Calculated properties

- RaSi (Cmcm, #63): r2SCAN magnetic moment 0.0 μB/atom
- Ti4O5 (I4/m, #87): r2SCAN magnetic moment 0.0 μB/atom
- Ti10Ga3Sb3 (P-62m, #189): r2SCAN magnetic moment 0.0 μB/atom
- orthorhombic GdScO3: HSE06 (remark: the magnetic order is undecided) magnetic moment 0.0 μB/atom
- Cu3HfSe4 (P-43m, #215): r2SCAN magnetic moment 0.0 μB/atom
- B2 PdCu: r2SCAN magnetic moment 0.0 μB/atom
- CaSb2O6 (Pbcn, #60): HSE06 magnetic moment 0.0 μB/atom
- Mn13Fe3 (Amm2, #38): r2SCAN magnetic moment 0.4 μB/atom
- rocksalt BaSe (Fm-3m, #225): r2SCAN+rVV10 magnetic moment 0.0 μB/atom
- Cu2ZnSiTeS3 (Cm, #8): r2SCAN+rVV10 magnetic moment 0.0 μB/atom
- CaSeO3 (P2_1/c, #14): r2SCAN magnetic moment 0.0 μB/atom
- BaRuO4 (P2_1/c, #14): r2SCAN magnetic moment 0.0 μB/atom
- Nb2Cr2C3 (C2/m): r2SCAN magnetic moment 0.0 μB/atom
- NiAs-type MnSe: r2SCAN magnetic moment 0.0 μB/atom
- Mn5SiB2 (I4/mcm, #140): r2SCAN magnetic moment 1.2 μB/atom [experiment: saturation moment per atom 0.7662 μB (polycrystal, 5 K, SQUID magnetometry)]
- Sn4S5 (C2/m): r2SCAN magnetic moment 0.0 μB/atom
- CrO(PO4) (Pnma, #62): r2SCAN+U+rVV10 magnetic moment 0.0 μB/atom
- La3Nb8O24 (C2/m, #12): r2SCAN magnetic moment 0.0 μB/atom
- Eu3CdO (Pm-3m, #221): r2SCAN magnetic moment 4.5 μB/atom
- Zr(SeO3)2 (P2_1/c, #14): r2SCAN magnetic moment 0.0 μB/atom
- PrRhIn (P-62m, #189): r2SCAN (remark: 4f moments left out) magnetic moment 0.0 μB/atom
- La2MoO6 (I-42m): PBE0 magnetic moment 0.0 μB/atom
- Mg2WO5 (C2/c, #15): r2SCAN magnetic moment 0.0 μB/atom
- V8N (P4_2/mnm, #136): r2SCAN magnetic moment 0.0 μB/atom
- Ag3V4O12 (C2): r2SCAN+U magnetic moment 0.1 μB/atom
- Heusler Fe2MnAl: OFR2 magnetic moment 0.0 μB/atom [experiment: saturation moment per atom 0.3425 μB (2 K, spontaneous magnetization)]
- Zr5TiN6 (P6_3/mcm, #193): r2SCAN magnetic moment 0.0 μB/atom
- AgMo6Se8 Chevrel phase: r2SCAN magnetic moment 0.0 μB/atom
- AgZn2GaSe4 (I-4, #82): r2SCAN magnetic moment 0.0 μB/atom
- Sr5(BO3)3Br (C2221): PBE0 magnetic moment 0.0 μB/atom
- La3Ga5TaO14 (P321, #150): r2SCAN magnetic moment 0.0 μB/atom
- Li2InBi (Fm-3m, #225): r2SCAN+rVV10 magnetic moment 0.0 μB/atom